First-principles data

ordered HgS0.25Se0.25Te0.5 (Amm2) was studied in PBEsol+U, where its calculated band gap equals 0.00 eV. A two-dimensional crystal of germanium telluride was studied in PBEsol, where its lattice constant a equals 4.174 Å, its lattice constant b equals 4.230 Å, its mean distance to the nearest neighbour equals 2.698 Å, its height between the outermost atoms equals 3.032 Å, its shortest distance from Ge to its first shell of neighbours equals 2.698 Å and its longest distance from Ge to its first shell of neighbours equals 3.120 Å. Sr6CN2Se (P4/mmm) was studied in PBEsol, where its density equals 4.315 g/cm³, its mean distance to the nearest neighbour equals 2.686 Å, its lattice constant a equals 4.971 Å, its lattice constant c equals 10.04 Å and its mean distance from the Se site to its 12 nearest neighbours equals 3.663 Å. V4Pr7C9 (C2/m) was studied in PBE, where its volume equals 18.1 Å³/atom. Within SevenNet-l3i5 (machine-learned potential), NbBiPb2O6 (P4/mmm) (remark: without LO-TO splitting) is found to have a highest zone-center phonon frequency of 638 cm-1. Within PBE, CaSrHf2O6 (P4/mmm) (at 3 GPa) is found to have a lattice constant a of 4.096 Å, a lattice constant c of 8.191 Å, a density of 7.017 g/cm³ and a mean distance to the nearest neighbour of 2.212 Å. Within revPBE, Fe7CoB4 (Cmm2) is found to have a net magnetic moment of 1.11 μB/atom. monoclinic hafnium oxide (-0.75% (001) biaxial strain) was studied in r2SCAN, where its volume equals 11.3 Å³/atom. Measurements on unstrained HfO2 (P21/c) find a volume of 11.53 Å³/atom (diffraction). Within PBE+D3, Te2Se7 (P1) (P = 0.5 GPa) is found to have a calculated band gap of 0.17 eV. Within SevenNet-l3i5 (machine-learned potential), CuZnMg (Imma) (+2.4% axial strain in the [100] direction) is found to have a volume of 15.5 Å³/atom. calcite-type magnesium carbonate was studied in r2SCAN+D3(BJ)-ATM, where its static dielectric constant equals 6.4. As measured, it has a static permittivity of 8.1 (291 K, at 200 kHz). NbTiO4 (P-4m2) (P = 3 GPa) was studied in PW91, where its density of states within about 0.2 eV of the Fermi level equals 0.696 states/eV per atom, its spin polarisation near the Fermi level equals 86.42 % and its largest spin moment on one atom equals 0.463 μB. Within LAK, eta-AuSn4 (Ccce) is found to have a density of states within about 0.2 eV of the Fermi level of 0.381 states/eV per atom. MoSTe (R3m) (P = 1 GPa) was studied in LDA (remark: doubtful: the gap is so narrow that the bands may be inverted), where its mean electron effective mass equals 0.56 m_e. NiBaS2 (P4/nmm) (-1% axial strain in the [110] direction) was studied in MS2 (remark: doubtful), where its density of states within about 0.2 eV of the Fermi level equals 0.307 states/eV per atom. ordered Zr0.5Ti0.5As (P-6m2) (P-6m2 site ordering, fraction of unlike pairs = 27%) was studied in PET-OMat-S (machine-learned potential), where its volume equals 19.0 Å³/atom.